NaTl2VO4 (P21/m)
functional: r2SCAN+rVV10
density: 6.74 g/cc
ΔE vs. competing phases: -5 meV/atom
cohesive energy E_c: 4.69 eV/atom

CsNbTe3 (P63/mmc)
functional: r2SCAN+rVV10
magnetization M: 0.0 μ_B/atom

Cr2FO3 (Pc)
functional: r2SCAN+U
formation enthalpy: -2.3 eV/atom

Nb4O5 (Cmmm)
functional: GGA-PBE
bulk modulus B_0: 213 GPa

A15 AlV3
functional: GGA-PBE
magnetization M: 0.2 μ_B/atom

AuCu3-type LaPd3
functional: GGA-PBE
volume: 19 Å^3/atom
experiment: volume 18.89 Å³/atom (diffraction)

Ti2Hg4O (P-3m1)
functional: r²SCAN
density: 12.00 g/cc
cohesive energy E_c: 2.75 eV/atom
electronic density of states at the Fermi level N(E_F): 0.496 per eV per atom

BrCoI (Cc)
functional: a study of an altermagnet's splitting in HSE06 (with r2SCAN's k-mesh correction)
remark: from a coarse k-mesh
HSE06 mean altermagnetic band splitting: 0.087 eV

Sr5Ca2Al7 (R-3m)
functional: r²SCAN
magnetization M: 0.0 μ_B/atom

B2Co5Zr3 (P4/mbm)
functional: r²SCAN
remark: the magnetic order is undecided
magnetization M: 0.3 μ_B/atom

CoNZr (P4/nmm)
functional: r²SCAN
density: 7.52 g/cc
cohesive energy E_c: 6.30 eV/atom
electronic density of states at the Fermi level N(E_F): 0.34 per eV per atom

BeCl3Rb (P31)
functional: r2SCAN+rVV10
volume: 25 Å^3/atom

B4Be2Co3 (P6/mmm)
functional: r²SCAN
density: 5.82 g/cc
cohesive energy E_c: 5.37 eV/atom
electronic density of states at the Fermi level N(E_F): 0.17 per eV per atom

Mn3O8Sb (P-421m)
functional: r2SCAN+U
volume: 10 Å^3/atom

Ge2LuRh (Pnma)
functional: r²SCAN
density: 10.11 g/cc
ΔE vs. competing phases: 29 meV/atom
cohesive energy E_c: 5.17 eV/atom
electronic density of states at the Fermi level N(E_F): 0.17 per eV per atom

calcium metagermanate perovskite (Pnma)
functional: the RPA on formation and cohesion (on PBEsol's orbitals)
ACFDT-RPA formation energy: -2.45 eV/atom
cohesive energy in the random-phase approximation: 4.93 eV/atom
experiment: CaGeO3 (P-1): formation enthalpy -1280 kJ/mol, or -2.66 eV/atom (298 K, thermochemical tables)

Cd3Te4 (R-3m)
functional: r2SCAN+rVV10
formation enthalpy: -0.3 eV/atom

Hf3O13Ta2Zn2 (P1), without spin polarization
functional: HSE
volume: 11 Å^3/atom

BaCCdF2O3 (P63/m)
functional: r²SCAN
volume: 13 Å^3/atom

Ba3Nb4O12 (P4/mmm), pH: 7
functional: a Pourbaix diagram (r2SCAN, with tabulated energies of ions and oxides)
Pourbaix decomposition energy at pH 7 and 1.23 V: 0.25 eV/atom
mole fraction of constituent elements other than O and H leached or evolved as gas at 1.23 V, pH 7: 43 %
volume ratio of oxygen-containing solid products to the parent phase at pH 7 and 1.23 V: 0.6

FKO2Tc (I41/amd)
functional: r2SCAN+rVV10
volume: 15 Å^3/atom

BClNa4O3 (R3m)
functional: GGA-PBE
formation enthalpy: -1.8 eV/atom

Ba3GeS4Te (Pnma)
functional: HSEsol
calculated energy gap: 3.2 eV
experiment: band gap 2.5 eV (orthorhombic)

Ba2CrRuO6 (P63mc)
functional: r²SCAN
highest magnetic moment on any atom: 1.86 μB
magnetic polarization J: 0.35 T